First-principles data

Bi2Te3-type In$_{2}$Te$_{3}$, +3% [11$\bar{2}$0] uniaxial strain; HSE06+D3(BJ); volume: 29 Å³ per atom [experiment: unstrained In2Te3 (F-43m): volume 35.18 Å³/atom (diffraction)]
Rb2LiAlF6 in P-3m1, -2% biaxial strain in the (11-20) plane; HSE06; strain along the (11$\bar{2}$0) plane normal: 0.948 %
half-Heusler LiZnN, +0.5% [111] uniaxial strain; PBEsol; volume: 10 Å³ per atom [experiment: unstrained LiZnN (F-43m): volume 9.67 Å³/atom (diffraction)]
monoclinic WAs$_{2}$ in C2/m, +1% [010] uniaxial strain; HSE06; volume: 17 Å³ per atom
Hf3TiSe8 in C2/m; HSE06; theoretical min. direct gap: 0.348 eV
trigonal TaV$_{2}$S$_{5}$Se in P3m1; BEEF-vdW (remark: doubtful: it relaxed to a cell whose proportions differ from the given one's by over 8%); electronic DOS in a window of about ±0.2 eV centered on the Fermi energy: 0.457 states/eV per atom; spin polarization near E$_{F}$: -26.67 %; largest local magnetic moment (spin contribution): 0.963 μ_B
Rb2AgNbO4 in I-42m; TM; hole effective mass (harmonic mean over directions): 1.955 m0
orthorhombic ordered Zn$_{0.25}$Hg$_{0.75}$S in Amm2; PET-OMAD-S (machine-learned potential) (remark: without LO-TO splitting); highest Γ-point phonon frequency: 309 cm⁻¹
rhombohedral Lu$_{2}$B in R$\bar{3}$m, lattice parameters set to Gd$_{2}$B values; r²SCAN; electronic DOS in a window of about ±0.2 eV centered on the Fermi energy: 1.037 states/eV per atom; average electron speed at the Fermi level: 2.254 10⁵ m/s
orthorhombic Au$_{2}$ZnSiS$_{4}$ in Pmn2$_{1}$; PBEsol+D3; ΔH$_{f}$: -0.4 eV/atom
AlSc2In in Pmmm, on the lattice of MgSc2In; HSE06; wavenumber of the lowest-lying optical phonon at the Brillouin zone centre (negative if imaginary): 114.0 cm⁻¹
rhombohedral ordered Mg$_{0.5}$Cd$_{0.5}$PtO$_{3}$ in R3; r²SCAN; wavenumber of the lowest-lying optical phonon at the Brillouin zone centre (negative if imaginary): 109.4 cm⁻¹
rhombohedral BaB$_{2}$SiO$_{6}$ in R$\bar{3}$; vdW-DF-cx; theoretical energy band gap: 4.9 eV
Ca4S3Se in P4/mmm, at 0.5 GPa; PBEsol; static dielectric constant: 12
BaNiF6 in R-3m; r2SCAN0; theoretical min. direct gap: 4.947 eV
monoclinic ordered Na$_{0.5}$Li$_{0.5}$ZnI$_{3}$ in Cm; PET-MAD-S 1.6 (machine-learned potential); bulk modulus B$_{0}$: 15 GPa
rhombohedral ordered In$_{0.75}$Ga$_{0.25}$As$_{0.75}$P$_{0.25}$ in R3m; PET-OMat-S (machine-learned potential); direction-averaged lattice contribution to the thermal conductivity at 300 K: 11.85 W/m·K; κ$_{ph}$(300 K) perpendicular to the c axis: 12.33 W/m·K; orientation-averaged phonon thermal conductivity at 300 K for isotopically pure material: 11.88 W/m·K
cubic LiAg$_{2}$Si in Fm$\bar{3}$m, lattice parameters set to LiCu$_{2}$Si values; r²SCAN; theoretical energy band gap: 0.0 eV
rhombohedral ordered Sn$_{0.2}$Ge$_{0.4}$Si$_{0.4}$ in R3m; HISS; theoretical energy band gap: 0.9 eV
hexagonal Sn$_{2}$CGe in P6$_{3}$mc, -2.4% (10$\bar{1}$0) biaxial strain; PBEsol (remark: without LO-TO splitting); highest Γ-point phonon frequency: 560 cm⁻¹
GaAlSb2 in R3m; PET-OMAD-S (machine-learned potential); bulk modulus B$_{0}$: 47 GPa
tetragonal TaPd in P4/mmm; HSE06; electronic DOS in a window of about ±0.2 eV centered on the Fermi energy: 0.557 states/eV per atom; average electron speed at the Fermi level: 6.612 10⁵ m/s; isotropic shear modulus μ (Hill approximation): 75.59 GPa; Young's modulus (Voigt–Reuss–Hill average): 203.7 GPa; C11: 398.5 GPa; C12: 116.9 GPa
Mo3Ru in Immm; HSE06; volume: 15 Å³ per atom
HfSn2GeO8 in Imm2; LAK (remark: doubtful: it includes the strain energy of another functional's geometry); ΔH$_{f}$: -2.4 eV/atom